Computed values

GFN1-xTB (tight binding) predicts that hexagonal PtRu$_{9}$ (space group P$\bar{6}$m2) (ε$_{biax}$ = -1.5% in the (10$\bar{1}$0) plane) has a volume of 14 Å³ per atom.
GGA-PBEsol gives 21R-silicon carbide (space group R3m) a formation energy of -0.3 eV per atom. Experimentally, SiC (cubic, beta, F-43m) has a formation enthalpy of -65.3 kJ/mol, or -0.338 eV/atom (298.15 K).
rev-vdW-DF2 predicts that hexagonal MoWSe$_{2}$Te$_{2}$ (space group P$\bar{6}$m2) (ε$_{biax}$ = +1.2% in the (0001) plane) has a lattice constant a of 3.459 Å, a lattice constant c of 13.47 Å, a density of 8.245 g/cm³, a mean distance to the nearest neighbour of 2.650 Å, a shortest distance from W to its first shell of neighbours of 2.725 Å and a longest distance from W to its first shell of neighbours of 2.725 Å.
GFN1-xTB (tight binding) predicts that an atomically thin sheet of MoWSe$_{4}$ (ΔL/L$_{0}$ = +1.5% along the in-plane direction orthogonal to a shortest lattice vector, other dimensions clamped) has an energy relative to the unstrained cell of 2.001 meV/atom and a uniaxial stress, positive in tension of 1.308 N/m.
PET-OMAD-S (machine-learned potential) predicts that hexagonal WZrNa$_{2}$S$_{4}$ (space group P$\bar{6}$m2) has a volume of 18 Å³ per atom.
GGA-PBEsol predicts that Co3C (space group Pnma) has a magnetic moment of 0.7 μB per atom.
r2SCAN+D3(BJ) predicts that trigonal MoW$_{2}$SnS$_{8}$ (space group P3m1) (uniaxial strain ∥ [11$\bar{2}$0]: -3%) has an energy relative to the unstrained cell of 11.83 meV/atom and a uniaxial stress, positive in tension of -6.684 GPa.
GGA-PBEsol predicts that monoclinic PtNi$_{2}$Co (space group P2/m) (keeping the CoNi$_{2}$Cu lattice) has a mean distance to the nearest neighbour of 2.442 Å and a mean distance from the Pt site to its 12 nearest neighbours of 2.466 Å.
GGA-PBE predicts that ferroelectric lithium tantalate (space group R3c) (ε$_{biax}$ = -1.2% in the (0001) plane) has an energy relative to the unstrained cell of 2.575 meV/atom and a mean in-plane stress, positive in tension of -2.867 GPa.
PET-MAD-S 1.6 (machine-learned potential) predicts that monoclinic NiTi$_{3}$Si$_{4}$ (space group Pm) (ε$_{biax}$ = +2% in the (001) plane) has an energy relative to the unstrained cell of 6.733 meV/atom and a mean in-plane stress, positive in tension of 3.420 GPa.
HSE06@PBE gives KAs4O6I (space group P6/mmm) (+1.5% biaxial strain in the (0001) plane, other dimensions held) a calculated band gap of 3.1 eV.
GGA-PBEsol gives orthorhombic ZrHfSe$_{4}$ (space group Pmmn) a formation energy of -1.1 eV per atom.
r²SCAN predicts that hexagonal copper(II) selenide has a volume of 20 Å³ per atom. In experiments on it, the volume is 19.31 Å³/atom (diffraction).
GGA-PBEsol predicts that high-temperature trivanadium pentoxide (space group C2/c) (ε$_{biax}$ = -2% in the (001) plane) has a lattice constant a of 9.774 Å, a lattice constant b of 4.818 Å, a lattice constant c of 7.117 Å, a density of 4.958 g/cm³, a mean distance to the nearest neighbour of 1.899 Å and a shortest distance from O to its first shell of neighbours of 1.831 Å. As measured, unstrained V3O5 (P2/c) has a density of 4.73 g/cm³.
LDA gives tetragonal molybdenum monoboride (space group I4$_{1}$/amd) (ε$_{biax}$ = -0.8% in the (001) plane) a volume of 10 Å³ per atom. Experiment gives unstrained MoB (I41/amd) a volume of 10.23 Å³/atom (diffraction).
GGA-PBEsol predicts that orthorhombic NbVO$_{4}$ (space group Cmmm) (-4.5% [100] uniaxial strain, lateral dimensions fixed) has a magnetic moment of 0.3 μB per atom.
LDA predicts that trigonal AlInP$_{2}$ (space group P3m1) (uniaxial strain ∥ [1$\bar{1}$00]: +2%) has a hole mass (harmonic mean over directions) of 0.241 m_e.
GFN1-xTB (tight binding) gives monoclinic AlIn$_{3}$N$_{4}$ (space group Pm) a bulk modulus of 80 GPa.
GGA-PBEsol gives parkerite-type Bi$_{2}$Pd$_{3}$Se$_{2}$ (+3% biaxial strain parallel to (010), zero out-of-plane strain) a density of states within about 0.4 eV of the Fermi level of 0.329 states/eV per atom, an energy relative to the unstrained cell of 14.94 meV/atom and a mean in-plane stress, positive in tension of 3.491 GPa.
GGA-PBEsol gives titanium dioxide (anatase) (uniaxial strain ∥ [110]: -0.5%) a calculated smallest direct gap of 2.382 eV. In the lab, unstrained TiO2 (anatase, I41/amd) shows a smallest direct gap of 3.5 eV.
HSE06@PBE gives KLaHf2O6 (space group Amm2) (at 8 GPa) a calculated band gap of 5.3 eV.
r²SCAN predicts that hexagonal Mo$_{3}$NbN$_{4}$ (space group P$\bar{6}$m2) (ε$_{biax}$ = +2% in the (10$\bar{1}$0) plane) has a density of states within about 0.2 eV of the Fermi level of 0.344 states/eV per atom, an energy relative to the unstrained cell of 18.14 meV/atom and a mean in-plane stress, positive in tension of 14.03 GPa.
CHGNet 0.3.0 (machine-learned potential) gives ThRu2 (space group Fd-3m) (+1% biaxial strain in the (001) plane) a volume of 19 Å³ per atom. Measurements on unstrained ThRu2 (Fd-3m) find a volume of 18.67 Å³/atom (diffraction).
r²SCAN predicts that orthorhombic Zr$_{2}$HfPb$_{3}$S$_{9}$ (space group Cmmm) has a volume of 25 Å³ per atom.